DFT results

Mn5Ir2PtTe2 (P4/nmm), substrate: Fe(001) / DFT-PBE / in-plane strain for the best simple epitaxial match to the iron (001) substrate: 2.3 % / lattice mismatch strain on Fe(001) (best symmetry-preserving match): 2.3 % / in-plane strain for the best simple symmetry-conserving match to the iron (001) substrate: 2.3 % / area of the smallest cell lattice-matched to iron (001) to within 2%: 136 Å²
BaMgGeO4 (I-4) / DFT-r2SCAN / in-plane strain for the best simple symmetry-conserving match to the germanium (001) substrate: 0.8 %
CsCl-type TiFe / DFT-r2SCAN / shear modulus G: 117 GPa / modulus of elasticity in tension: 295 GPa
HfRuP (P-62m, #189) / DFT-r2SCAN / average volume per atom: 14.9 Å³ per atom
La2Cu3Ni2O8 (I4/mmm, #139) / DFT-r2SCAN / average volume per atom: 11.4 Å³ per atom
Cr2O (C222, #21) / DFT-r2SCAN / average volume per atom: 11.9 Å³ per atom
NdMnSi (P4/nmm, #129) / DFT-r2SCAN (remark: 4f levels left out) / calculated E_gap: 0.00 eV
Ta3Ni5Si (P63/mcm) / DFT-r2SCAN / calculated E_gap: 0.00 eV
YZnAsO (P63mc, #186) / DFT-HSE06 / calculated E_gap: 1.96 eV; vs observed: YZnAsO (P4/nmm): band gap 1.9 eV (optical)
orthorhombic perovskite SrTcO3 (Pnma, #62) / DFT-r2SCAN / maximum local magnetic moment: 1.50 Bohr magnetons / saturation magnetization: 0.00 T / min(E_non-FM) − EFM: -349 meV per magnetic atom; vs observed: ordered moment 2.13 μB (orthorhombic perovskite, for Tc, 4 K)
Ba2AlF7 (P42/m, #84) / DFT-r2SCAN / average volume per atom: 16.9 Å³ per atom
calcite-type iron borate (R-3c, #167) / r2SCAN+U / lattice mismatch strain on Co(0001) (best symmetry-preserving match): 6.7 %
Ba2TcO4 (I4/mmm, #139) / DFT-r2SCAN / net magnetic moment μ: 0.00 μ_B/atom
manganese monochloride (MnCl) (I4/mmm, #139) / r2SCAN+U+rVV10 / ρ: 3.39 g/cm³ / ΔE vs. competing phases: 432 meV per atom
Mn6CrO7 (I-4m2, #119) / DFT-r2SCAN / maximum local magnetic moment: 3.85 Bohr magnetons / saturation magnetization: 0.00 T / modulus of the electron spin polarization P(EF): 0.0 % / min(E_non-FM) − EFM: -275 meV per magnetic atom
K6MoPO6F5 (P3m1, #156) / DFT-r2SCAN / net magnetic moment μ: 0.00 μ_B/atom
SrMnFeAs2 (P-3m1, #164) / DFT-r2SCAN / maximum local magnetic moment: 3.85 Bohr magnetons / saturation magnetization: 0.00 T / min(E_non-FM) − EFM: -242 meV per magnetic atom
LaMnSiF (P4/mmm, #123) / DFT-r2SCAN / formation energy per atom: -1.90 eV per atom
B20 MnSi (P213) / DFT-r2SCAN / lattice mismatch strain on Si(111) (best symmetry-preserving match): 3.5 % / area of the smallest cell lattice-matched to silicon (111) to within 2%: 231 Å² / in-plane strain for the best simple symmetry-conserving match to the silicon (111) substrate: 3.5 % / in-plane strain for the best simple epitaxial match to the silicon (111) substrate: 3.5 %
CsSrP (P4/nmm, #129) / DFT-r2SCAN / average volume per atom: 39.0 Å³ per atom
diaspore (aluminum oxyhydroxide) (Pnma, #62) / DFT-r2SCAN / area of the smallest cell lattice-matched to silicon (001) to within 2%: 222 Å² / in-plane strain for the best simple epitaxial match to the silicon (001) substrate: 12.5 %
BaLaFe2O5 (P4/mmm) / r2SCAN+U / maximum local magnetic moment: 3.69 Bohr magnetons / saturation magnetization: 0.00 T / min(E_non-FM) − EFM: -121 meV per magnetic atom
Mn5FeZn2C2 (P4/mmm) / DFT-r2SCAN / net magnetic moment μ: 1.51 μ_B/atom
TaW (Pm-3m, #221) / DFT-PBEsol / shear modulus G: 85 GPa / modulus of elasticity in tension: 231 GPa